{"formula": "hexagonal SrAuBi", "sg": "P-6m2", "xc": "HSE06", "mean density of states in a window of roughly ±0.2 eV centred on EF [states/eV per atom]": 0.167, "avg. Fermi velocity vF [10⁵ m/s]": 4.338}
{"formula": "cubic Cu3PS4", "sg": "P-43m", "observed": "Cu3PS4 (Pmn21): highest zone-centre phonon 539 cm⁻¹ (298 K, A' mode, IR and Raman)", "xc": "PBEsol", "remark": "without LO-TO splitting", "highest optical phonon frequency at Γ [1/cm]": 428}
{"formula": "PbGeSi8", "sg": "R3m", "xc": "PET-MAD-S 1.6 (machine-learned potential)", "remark": "metallic, and in good metals electrons carry most of the heat; the lattice part leaves out scattering by electrons, so may be too high", "lowest zone-center optical phonon frequency (negative if imaginary) [1/cm]": 42.70, "lattice thermal conductivity (κxx + κyy + κzz)/3 at room temperature [W/m·K]": 28.80, "basal-plane (⊥ c) lattice thermal conductivity at room temperature [W/m·K]": 39.47, "lattice thermal conductivity κL along c at room temperature [W/m·K]": 7.484, "average lattice thermal conductivity of the isotopically pure crystal at room temperature [W/m·K]": 31.24}
{"formula": "cubic MgY2Ag", "sg": "Fm-3m", "xc": "PBEsol", "elastic tensor component C44 [GPa]": 34.19, "polarization-averaged intraband plasma energy [eV]": 3.416, "directionally averaged resistivity–mean free path product [10⁻¹⁶ Ω m²]": 15.15, "ν (Hill average)": 0.315, "longitudinal wave velocity of the polycrystalline aggregate [km/s]": 4.130, "transverse sound velocity vt of the polycrystalline aggregate [km/s]": 2.145}
{"formula": "tetragonal BaRh2GeP", "sg": "I4mm", "xc": "PET-OMAD-S (machine-learned potential)", "remark": "without LO-TO splitting", "highest optical phonon frequency at Γ [1/cm]": 340}
{"formula": "monoclinic CsKAg2ZrS4", "sg": "P2", "case": "biaxially strained by +1.2% in the (010) plane", "xc": "r²SCAN", "lowest zone-center optical phonon frequency (negative if imaginary) [1/cm]": 19.61, "average high-frequency dielectric constant": 4.233, "static refractive index n(0) averaged over directions": 2.057}
{"formula": "Ti2TaPd3Ge3", "sg": "Amm2", "xc": "LDA", "volume [Å3/atom]": 15.0}
{"formula": "monoclinic ordered Ta0.5Nb0.5W4Mo", "sg": "Cm", "xc": "HSE06", "volume [Å3/atom]": 16.0}
{"formula": "orthorhombic Mg2PN3", "sg": "Cmc21", "observed": "volume 10.87 Å³/atom (diffraction)", "xc": "vdW-DF3-opt1", "volume [Å3/atom]": 10.9}
{"formula": "cubic Cr8N", "sg": "Fm-3m", "xc": "optB86b-vdW", "mean density of states in a window of roughly ±0.2 eV centred on EF [states/eV per atom]": 1.506}
{"formula": "AgIn2", "sg": "P63/mmc", "observed": "AgIn2 (C16, I4/mcm): band gap 0 eV (a metal, no gap)", "xc": "LDA", "computed band gap [eV]": 0.00}
{"formula": "tetragonal Ta2Pd", "sg": "P4/nmm", "case": "sheared by +2.25% between the [001] and [100] axes", "xc": "r2SCAN+D3(BJ)", "mean density of states in a window of roughly ±0.2 eV centred on EF [states/eV per atom]": 0.771, "strain energy per atom [meV per atom]": 2.488, "shear stress τ [GPa]": 2.133}
{"formula": "rock salt NaBr", "case": "under an applied pressure of 3 GPa", "observed": "NaBr (Fm-3m) at ambient pressure: band gap 7.1 eV", "xc": "GW (G0W0 from PBEsol)", "computed minimum direct band gap [eV]": 7.032}
{"formula": "trigonal GaAl2N3", "sg": "P3m1", "case": "biaxially strained by -1% in the (0001) plane", "xc": "PET-OMat-S (machine-learned potential)", "volume [Å3/atom]": 10.8}
{"formula": "monoclinic ordered Sc0.5In0.5YN2", "sg": "C2/m", "xc": "HSE06", "average electron effective mass [m₀]": 0.37}
{"formula": "rhombohedral Ga4Al3N7", "sg": "R3m", "xc": "PET-OMAD-S (machine-learned potential)", "elastic tensor component C44 [GPa]": 91.93, "ν (Hill average)": 0.263, "Vickers hardness HV from an empirical formula [GPa]": 15.89, "longitudinal wave velocity of the polycrystalline aggregate [km/s]": 8.136, "transverse sound velocity vt of the polycrystalline aggregate [km/s]": 4.618, "θD from elastic constants [K]": 687.2}
{"formula": "hexagonal SrRh3Ga2", "sg": "P6/mmm", "xc": "PBEsol", "B0 [GPa]": 137}
{"formula": "rhombohedral Sn2ZrSe6", "sg": "R-3", "case": "biaxially strained by -2.4% in the (0001) plane", "xc": "rVV10", "mean density of states in a window of roughly ±0.2 eV centred on EF [states/eV per atom]": 0.258, "strain energy per atom [meV per atom]": 7.820, "mean biaxial stress (tension positive) [GPa]": -2.063}
{"formula": "trigonal NiS2", "sg": "P-3m1", "xc": "r2SCAN+D3(BJ)", "mean density of states in a window of roughly ±0.2 eV centred on EF [states/eV per atom]": 0.394, "avg. Fermi velocity vF [10⁵ m/s]": 3.978}
{"formula": "cubic NiSe", "sg": "Fm-3m", "xc": "HISS", "remark": "doubtful: a missing or small moment may come from starting with too little spin, or none", "mean density of states in a window of roughly ±0.4 eV centred on EF [states/eV per atom]": 0.484, "highest Γ-point phonon frequency of the simulation cell [1/cm]": 219.4}
{"formula": "trigonal ordered Cs0.5K0.5CdP", "sg": "P-3m1", "xc": "PBEsol", "lowest zone-center optical phonon frequency (negative if imaginary) [1/cm]": 44.24, "lattice thermal conductivity (κxx + κyy + κzz)/3 at room temperature [W/m·K]": 1.555, "basal-plane (⊥ c) lattice thermal conductivity at room temperature [W/m·K]": 2.023, "lattice thermal conductivity κL along c at room temperature [W/m·K]": 0.620, "average lattice thermal conductivity of the isotopically pure crystal at room temperature [W/m·K]": 1.572}
{"formula": "D03 Mg3Nd", "xc": "r²SCAN", "magnetic moment per atom [μB per atom]": 0.93}
{"formula": "orthorhombic CaBi2S4", "sg": "Cmcm", "xc": "r²SCAN", "average electron effective mass [m₀]": 0.26}
{"formula": "cubic BaRaCaSO6", "sg": "F-43m", "xc": "r2SCAN+D3(BJ)", "average electron effective mass [m₀]": 0.50}
{"formula": "CaMg2S3", "sg": "Immm", "xc": "PET-OMAD-S (machine-learned potential)", "B0 [GPa]": 68}
{"formula": "tetragonal B5N4Sb", "sg": "I-4", "xc": "r²SCAN", "remark": "without LO-TO splitting", "highest optical phonon frequency at Γ [1/cm]": 1007}
{"formula": "monoclinic Ag2PbBr4", "sg": "C2/m", "xc": "r²SCAN", "remark": "doubtful: it relaxed to a cell whose proportions differ from the given one's by over 8%", "B0 [GPa]": 23}
{"formula": "cubic InTe", "sg": "Fm-3m", "case": "sheared by +1.5% between the [001] and [110] axes", "xc": "HSE06", "lowest zone-center optical phonon frequency (negative if imaginary) [1/cm]": 77.91}
{"formula": "trigonal CdHg2Zn3S6", "sg": "P3m1", "xc": "TM", "formation enthalpy [eV per atom]": -0.49}
{"formula": "monoclinic K4Pb2Bi3Sb", "sg": "Cm", "xc": "PET-MAD-S 1.6 (machine-learned potential)", "B0 [GPa]": 13}
{"formula": "CsNaCd2As2", "sg": "P-3m1", "xc": "PET-OMat-S+D3(BJ) (machine-learned potential)", "remark": "doubtful: it relaxed to a cell whose proportions differ from the given one's by over 8%", "volume [Å3/atom]": 27.4}
{"formula": "tetragonal IrPdGe4", "sg": "P4/mmm", "case": "lattice fixed to that of IrNiGe4", "xc": "r²SCAN", "lowest zone-center optical phonon frequency (negative if imaginary) [1/cm]": 90.94}